- PtTe2 (P-3m1): MACE-MPA-0 (machine-learned potential) average volume per atom 26.1 Å3/atom [measured: volume = 24.43 Å³/atom (diffraction)]
- GeNiPdSi (Pmn2$_1$, No. 31), (100) surface plane, film 10.3 angstroms in thickness: PET-OMat-S (machine-learned potential) surface energy 1.22 J/m2
- Si$_3$Sn (R3m, No. 160), (11$\bar{2}$0) surface plane, H-capped slab of thickness 12.2 Å: DFT (r2SCAN) calculated bandgap energy 1.09 eV
- Pd$_4$SiZr (P$\bar{6}$, No. 174): DFT (PBE) calculated bandgap energy 0.00 eV
- SbAsO4 (P21/m), sheet, 2 layers: rev-vdW-DF2 CBM depth below vacuum 3.47 eV
- In$_8$SSe$_7$ (Pm, No. 6), Cd incorporated on the In sublattice (site 4 of 8), 6.25% Cd doping: r2SCAN+D3(BJ) lattice parameter a 6.974 angstrom, b 4.027 angstrom, lattice constant c 16.60 angstrom, mean distance between the dopant and its 4 nearest neighbours 2.669 angstrom, change in cell volume per atom -0.538 %
- Ta$_3$Zr$_2$ (R$\bar{3}$m, No. 166): DFT (PBE) calculated bandgap energy 0.00 eV
- BaCdFP (P4/nmm, No. 129), (100) surface plane, film 10.9 angstroms in thickness: DFT (PBE) calculated minimum vertical band gap 1.108 eV
- Ge$_2$Si$_3$ (P$\bar{1}$, No. 2), Sb incorporated on the Ge sublattice (next to 2 Ge and 2 Si), 1/16 substitution: PET-MAD-S 1.6 (machine-learned potential) substitution energy E$_{sub}$ 0.68 eV
- MgSn (Pmmn, No. 59): MACE-MPA-0 (machine-learned potential) average volume per atom 24.5 Å3/atom
- CoGe$_2$IrMn$_2$ (P$\bar{6}$m2, No. 187), (11$\bar{2}$0) surface plane, film 8.3 angstroms in thickness: DFT (PBEsol) magnetic moment per atom 1.17 Bohr magnetons per atom
- Fe$_2$Ni$_3$ (R$\bar{3}$m, No. 166), (10$\bar{1}$1) surface plane, film 6.4 angstroms in thickness: MACE-MPA-0 (machine-learned potential) surface energy 2.41 J/m2
- B2 MgAg (Pm-3m), (110) surface, 13.9 Å film: PBEsol+D3 calculated bandgap energy 0.00 eV [measured: bulk MgAg (Pm-3m): band gap = 0 eV (metallic, no gap)]
- Au3In (Pmmn), Cd substituting for In, 25% Cd: DFT (r2SCAN) near-Fermi-level density of states (DOS, window half-width ≈ 0.4 eV) 0.297 states/eV per atom
- Ge7C (P3m1), neutral C vacancy, 32-atom cell: revTPSS near-Fermi-level density of states (DOS, window half-width ≈ 0.4 eV) 0.193 states/eV per atom
- Ag$_2$CdMg (Fm$\bar{3}$m, No. 225): DFT (r2SCAN) near-Fermi-level density of states (DOS, window half-width ≈ 0.4 eV) 0.269 states/eV per atom
- Ga4AlP5, (100) film, about 9 Å thick ({310} on the underlying cubic axes), with B for the outermost Ga: DFT (PBE) ionisation energy 5.48 eV
- MnPtSb (F-43m), (110) surface, 6.6 Å film: BLYP work function Φ 4.05 eV
- CdSe$_2$Zn (P3m1, No. 156), (11$\bar{2}$0) surface plane, film 4.2 angstroms in thickness: DFT (PBEsol) (remark: doubtful: it includes the strain energy of another functional's geometry) surface energy 0.26 J/m2
- GeNiPd (P4/nmm, No. 129), (100) surface plane, film 5.5 angstroms in thickness: DFT (PBE) near-Fermi-level density of states (DOS, window half-width ≈ 0.2 eV) 0.509 states/eV per atom
- InAg2Sb (Pmm2): PET-OMAD-S (machine-learned potential) enthalpy of formation 0.08 eV per atom
- Al$_2$As$_3$Ga (Imm2, No. 44), (010) surface plane, film 18.3 angstroms in thickness: DFT (LDA) CBM depth below vacuum 4.41 eV
- hexagonal Na3Bi (P63/mmc), (0001) surface, 19.3 Å film: WC ionisation energy 2.80 eV
- rutile-type ZrO2 (P42/mnm), (001) surface, 8.2 Å film: DFT (PBEsol) CBM depth below vacuum 2.25 eV [measured: ZrO2 (phase not stated): electron affinity = 2.5 eV]
- Al$_{10}$NbW (P312, No. 149), Cd incorporated on the Al sublattice (site 1 of 5), 10% Cd doping: DFT (r2SCAN) near-Fermi-level density of states (DOS, window half-width ≈ 0.4 eV) 0.434 states/eV per atom
- As$_3$In$_5$Sb$_2$ (I$\bar{4}$m2, No. 119), (100) surface plane, film 6.7 angstroms in thickness: DFT (PBEsol) surface energy 0.52 J/m2
- theta-Al$_2$O$_3$, (100) surface plane, film 11.6 angstroms in thickness: DFT (PBE) ionisation energy 6.93 eV
- C$_3$GeSi$_4$ (P$\bar{4}$m2, No. 115): PW91 near-Fermi-level density of states (DOS, window half-width ≈ 0.4 eV) 0.168 states/eV per atom
- In2GaAlO6 (P1), neutral Ga-on-In antisite (4-fold site), 30-atom cell: DFT (PBEsol) average outward relaxation of the first-neighbor shell around the defect -0.141 angstrom, maximum host-atom displacement 0.238 angstrom
- Ge$_3$LaRh (I4mm, No. 107), (100) surface plane, film 8.9 angstroms in thickness: DFT (PBE) work function Φ 4.05 eV
- BaCr$_2$O$_6$Sr (Fm$\bar{3}$m, No. 225), vanadium incorporated on the Cr sublattice, 1/8 substitution: DFT (PBEsol) lattice parameter a 7.691 angstrom, mean distance between the dopant and its 6 nearest neighbours 1.900 angstrom, change in cell volume per atom 0.417 %
- GeSi$_2$Sn (R3m, No. 160), (11$\bar{2}$0) surface plane, H-capped slab of thickness 10.3 Å: MS2 calculated minimum vertical band gap 1.404 eV